formula; space group; case; theory; remark; result; experimental value
TaPBr; P-3m1, trigonal; -; PBE+D3(BJ); -; DOS near E_F (about ±0.4 eV) 0.432 states/eV per atom; -
potassium chloride; P6_3/mmc, hexagonal; -; HSE06@PBE; -; calculated lowest direct bandgap 5.971 eV; KCl (Fm-3m): band gap = 8.7 eV (single crystal, direct)
InAlO3; R3c, rhombohedral; -; DFT (PBEsol); -; "single-crystal elastic constant C13 92.29 GPa; single-crystal elastic constant C33 252.3 GPa; single-crystal elastic constant C44 92.94 GPa; Voigt-Reuss-Hill Poisson ratio ν_VRH 0.264; v_L (polycrystal) 7.155 km/s; isotropic aggregate V_S 4.050 km/s"; -
ordered Sn0.5Si0.5SSe; -; 2D sheet; DFT-LDA; doubtful; electron work function 5.98 eV; -
SrIn2S4; Cccm; -; HSE06@PBE; -; calculated lowest direct bandgap 3.113 eV; -
ZnPb2SnO5; P3m1, trigonal; biaxial ε_∥ = -1.6%, (0001) plane; rev-vdW-DF2; -; "strain energy per atom 6.070 meV per atom; average in-plane normal stress (+ tensile, − compressive) -3.825 GPa"; -
ordered Mg0.5Zn0.5O; R3m, rhombohedral; -; rigid-ion Morse (force field); -; total energy with respect to the P3m1 configuration with 17% unlike-atom pairs -0.248 meV per atom; -
Lu2ScCd9; P-3m1, trigonal; -; PET-MAD-S 1.6 (machine-learned potential); -; E_f -0.22 eV/atom; -
copper monoselenide; P4_2/mmc, tetragonal; -; DFT-LDA; -; "DOS near E_F (about ±0.2 eV) 0.325 states/eV per atom; mean magnitude of the group velocity on the Fermi surface 7.855 10⁵ m/s"; -
TiAu; Pm-3m; on the lattice of TiPt; DFT (PBE); -; "DOS near E_F (about ±0.2 eV) 1.336 states/eV per atom; mean magnitude of the group velocity on the Fermi surface 2.818 10⁵ m/s; spin polarization near E_F 23.07 %; largest local spin magnetic moment μ_spin 0.424 μ_B"; unstrained TiAu (orthorhombic Pmma): ordered moment = 0.15 μB (for Ti, neutron diffraction)
KRbVF6; F-43m, cubic; -; DFT (PBEsol); -; V/N 20.3 Å^3/atom; -
zinc tin nitride; R3m, rhombohedral; biaxial ε_∥ = -1%, (0001) plane; DFT (PBEsol); -; "strain energy per atom 2.827 meV per atom; average in-plane normal stress (+ tensile, − compressive) -3.241 GPa"; -
NaLuTi2O6; Amm2; at 7.5 GPa; AM05; -; directionally averaged hole effective mass (harmonic mean) 1.399 m₀; -
YSc2AlN4; P4/mmm, tetragonal; -; DFT (PBE); -; E_f -1.54 eV/atom; -
ordered Sn0.5Si0.5O2; I4_1md, tetragonal; biaxial ε_∥ = -1.2%, (001) plane; r²SCAN+rVV10; -; average electron effective mass 0.30 m₀; -
zirconium(IV) sulfide; -; 2D sheet, constrained to the TaS2 lattice; DFT (PBEsol); -; "mean nearest-neighbor separation 2.496 Å; distance between the outermost atomic planes 3.183 Å; average Zr-site bond length (6 nearest neighbors) 2.496 Å"; -
TlReS4; I4_1/amd, tetragonal; -; SCAN; -; average electron effective mass 0.67 m₀; -
ordered Zn0.5Hg0.5S; P-4m2, tetragonal; -; SevenNet-0 (machine-learned potential); -; E_f -0.45 eV/atom; -
ordered W0.75Mo0.25Te2; Pm, monoclinic; under 2 GPa; PBE+D3(BJ); -; V/N 23.7 Å^3/atom; -
C14 TiFe2; -; -; AM05; -; "DOS near E_F (about ±0.4 eV) 1.334 states/eV per atom; spin polarization near E_F -9.67 %; largest local spin magnetic moment μ_spin 0.876 μ_B"; ordered moment = 1.4 μB (for Fe, the largest, on the 6h site, at 4 K)
Sn2GeSi; P3m1; -; MS2; doubtful: it includes the strain energy of another functional's geometry; E_f 0.13 eV/atom; -
Ba2ZrTiO6; Fm-3m; +2% biaxial strain in the (001) plane, other dimensions held; DFT (PBEsol); -; "mean nearest-neighbor separation 2.191 Å; d_min(Zr–first shell) 2.100 Å; d_max from Zr to its first coordination shell 2.132 Å"; -
Ge5Si3; Cm; -; DFT (PBEsol); -; V/N 21.8 Å^3/atom; -
Al2PBi; R-3m, rhombohedral; biaxial ε_∥ = +2.4%, (0001) plane; r²SCAN+SOC; doubtful: it includes the strain energy of another functional's geometry; strain energy per atom -2.848 meV per atom; -
chromium diantimonide; Fdd2, orthorhombic; (010) biaxial strain, ε_∥ = +3%, ε_⊥ = 0; DFT (PBE); -; magnetic moment per atom 0.00 μ_B/atom; unstrained CrSb2 (I4/mcm): saturation moment per atom = 0.4 μB (saturation moment)
InGaSeTe; Fmmm; -; DFT (PBEsol); -; total energy with respect to the Ima2-ordered phase 3.539 meV per atom; -
ScIn2GaO6; R3, rhombohedral; (0001) biaxial strain, ε_∥ = -3.6%, ε_⊥ = 0; DFT (PBE); without LO-TO splitting; ω_max(Γ) 670 cm⁻¹; -
TiCoNiSi3; R3m; -; PET-OMat-S (machine-learned potential); -; "isotropic shear modulus μ (Hill approximation) 60.08 GPa; Hill-averaged Young's modulus 159.2 GPa; single-crystal elastic constant C11 230.4 GPa; single-crystal elastic constant C12 124.5 GPa; single-crystal elastic constant C13 101.8 GPa; single-crystal elastic constant C33 245.9 GPa"; -
InGaPSb; Pmm2; -0.8% biaxial strain in the (001) plane; CHGNet 0.3.0 (machine-learned potential); doubtful: it relaxed to a cell whose proportions differ from the given one's by over 8%; lowest Γ-point phonon frequency excluding acoustic modes (imaginary reported as negative) 41.61 cm⁻¹; -
yttrium platinum bismuthide; P4_2/mmc, tetragonal; -; SevenNet-0 (machine-learned potential); -; lowest Γ-point phonon frequency excluding acoustic modes (imaginary reported as negative) 59.09 cm⁻¹; -
CsCl-type TiZn; -; starting from the Pmma phase; DFT (PBE); -; "density 6.046 g/cm³; mean nearest-neighbor separation 2.724 Å; lattice parameter a 3.145 Å; shortest interatomic distance involving Zn 2.724 Å"; a = 3.146 Å (B2 (CsCl type))
MgHgIn4S8; F-43m; +1.5% biaxial strain in the (110) plane; DFT (PBEsol); -; V/N 23.0 Å^3/atom; -